Simulation summary

| crystal | symmetry | functional | result | expt. |
|---|---|---|---|---|
| potassium metatitanate (K2TiO3) | Cmcm, orthorhombic | hybrid DFT (HSE06) | static dielectric constant κ 14.8 | - |
| silicon disulfide (SiS2) | P21/c, monoclinic | r2SCAN+rVV10 | E_f -0.75 eV atom⁻¹ | SiS2 (Ibam): formation enthalpy -250 kJ/mol, or -0.88 eV/atom (298 K, thermochemical tables) |